Calculated properties

Mo$_{5}$Nb$_{3}$ (space group P4/mmm, #123), on the lattice of Ta5Nb3 by r2SCAN meta-GGA → average nearest-neighbor distance 2.829 Å, avg. NN distance at the Mo site (8 neighbors) 2.848 Å
RbPN$_{2}$ (space group Fd-3m, #227) by DFT (PBEsol) → lowest zone-centre optic mode frequency (negative when imaginary) -115.6 cm-1, average high-frequency dielectric constant 4.569, n$_{avg}$ (long-wavelength limit, mean over directions) 2.138, double refraction (n$_{e}$ − n$_{o}$) 0.000
W$_{5}$VN$_{6}$ (space group P-6m2, #187) by BEEF-vdW → electronic density of states near the Fermi level (within about 0.4 eV) 0.530 states/eV per atom
ZrSi (zirconium monosilicide) (space group Fm-3m, #225) by DFT-LDA → V/N 19 A^3/atom; vs measured: ZrSi (Cmcm): volume = 17.49 Å³/atom (diffraction)
YAgSe2 (space group C2/m) by r2SCAN meta-GGA → V/N 26 A^3/atom
KLi$_{2}$P (space group Fm-3m, #225) by RPA@r²SCAN (remark: doubtful: it includes the strain energy of another functional's geometry) → formation enthalpy -0.5 eV per atom
In4GaAs3Sb2 (space group R3m), at 6 GPa by DFT (PBEsol) → V/N 27 A^3/atom
ZrSSe (space group C2/m, #12) by r²SCAN+rVV10 → lowest zone-centre optic mode frequency (negative when imaginary) 61.40 cm-1